Ti4NbW3Cu4 intermetallic (P-1, No. 2), P = 10 GPa; r²SCAN; lattice constant a: 6.222 Å; lattice constant b: 6.226 Å; lattice constant c: 9.250 Å; density: 10.73 g/cm³; mean distance to the nearest neighbour: 2.597 Å; shortest distance from Nb to its first shell of neighbours: 2.686 Å
IrCo3Ni (Imm2), -1% biaxial strain in the (010) plane; GGA-PBEsol; lattice constant a: 2.528 Å; lattice constant b: 3.540 Å; lattice constant c: 12.35 Å; density: 12.85 g/cm³; mean distance to the nearest neighbour: 2.400 Å; shortest distance from Ni to its first shell of neighbours: 2.358 Å
Ba2 O7 Pb1 Si2 (I4/mmm, No. 139), P = 10 GPa; r²SCAN; lattice constant a: 3.740 Å; lattice constant c: 19.92 Å; density: 7.747 g/cm³; mean distance to the nearest neighbour: 2.012 Å; mean distance from the Si site to its 6 nearest neighbours: 1.836 Å
F5 I1 (Cmc2_1, No. 36); HSE06+D3 (remark: doubtful: two programs disagree under rev-vdW-DF2); lattice constant a: 6.654 Å; lattice constant b: 7.170 Å
yttrium platinum phosphide (YPtP) (P-6m2, No. 187); r²SCAN; lattice constant a: 4.100 Å; lattice constant c: 3.919 Å; density: 9.165 g/cm³; mean distance to the nearest neighbour: 2.603 Å
As2 Na2 O1 Sc2 (I4/mmm, No. 139), +2.4% axial strain in the [001] direction; r²SCAN; lattice constant a: 4.289 Å; lattice constant c: 15.48 Å; density: 3.518 g/cm³; mean distance to the nearest neighbour: 2.525 Å; shortest distance from Sc to its first shell of neighbours: 2.144 Å; longest distance from Sc to its first shell of neighbours: 2.144 Å
ordered Mg0.125Cd0.5Zn0.375S (P3m1, No. 156), -0.8% axial strain in the [0001] direction; r²SCAN; lattice constant a: 4.006 Å; lattice constant c: 26.18 Å; density: 4.227 g/cm³; mean distance to the nearest neighbour: 2.415 Å; shortest distance from Mg to its first shell of neighbours: 2.435 Å; longest distance from Mg to its first shell of neighbours: 2.437 Å
barium hafnium selenide (Ba2HfSe4) (I4/mmm, No. 139); HSE; lattice constant a: 5.149 Å; lattice constant c: 16.35 Å; density: 5.892 g/cm³; mean distance to the nearest neighbour: 2.778 Å
ordered Ga2S2Se0.5Te0.5 (C2/m, No. 12), P = 3 GPa; GGA-PBEsol; lattice constant a: 9.997 Å; lattice constant b: 4.215 Å; lattice constant c: 10.01 Å; density: 5.564 g/cm³; mean distance to the nearest neighbour: 2.531 Å; shortest distance from Se to its first shell of neighbours: 2.741 Å
Au6Cd intermetallic (R-3, No. 148), P = 5 GPa; r²SCAN; lattice constant a: 12.18 Å; lattice constant c: 2.848 Å; density: 17.63 g/cm³; mean distance to the nearest neighbour: 2.788 Å; mean distance from the Cd site to its 8 nearest neighbours: 2.864 Å
Co3NiAl2 (Cm), +1.6% biaxial strain in the (100) plane; r²SCAN; lattice constant a: 10.30 Å; lattice constant b: 2.711 Å; lattice constant c: 5.206 Å; density: 6.785 g/cm³; mean distance to the nearest neighbour: 2.465 Å; shortest distance from Ni to its first shell of neighbours: 2.455 Å
Ag2 O4 Si1 Zn1 (Pc, No. 7), +1.5% biaxial strain parallel to (010); r²SCAN; lattice constant a: 5.556 Å; lattice constant b: 5.332 Å; lattice constant c: 8.914 Å; density: 5.919 g/cm³; mean distance to the nearest neighbour: 1.859 Å; shortest distance from Ag to its first shell of neighbours: 2.336 Å [experimental value: Ag2 O4 Si1 Zn1 (Pc): a = 5.42 Å (powder X-ray diffraction, on the paper's own axes)]
Hf1 Pt2 S3 Se3 (P3m1, No. 156); r²SCAN+D3(BJ); lattice constant a: 3.637 Å; lattice constant c: 16.50 Å; density: 7.918 g/cm³; mean distance to the nearest neighbour: 2.497 Å
stannite Cu2CdSnTe4; r²SCAN; lattice constant a: 6.256 Å; lattice constant c: 12.37 Å; density: 5.958 g/cm³; mean distance to the nearest neighbour: 2.645 Å [experimental value: a = 6.198, c = 12.256 Å (stannite, 300 K), density = 6.127 g/cm³ (stannite, 300 K, X-ray)]
Ca3Zn2Ga intermetallic (P-3m1, No. 164); r²SCAN; lattice constant a: 5.161 Å; lattice constant c: 12.68 Å; density: 3.640 g/cm³; mean distance to the nearest neighbour: 3.147 Å; shortest distance from Ca to its first shell of neighbours: 3.129 Å; longest distance from Ca to its first shell of neighbours: 3.205 Å
Ba1 La1 Nb1 O6 Zn1 (P1, No. 1); GGA-PBEsol; lattice constant a: 5.665 Å; lattice constant b: 5.666 Å; lattice constant c: 5.686 Å; density: 6.756 g/cm³; mean distance to the nearest neighbour: 2.099 Å; shortest distance from Ba to its first shell of neighbours: 2.613 Å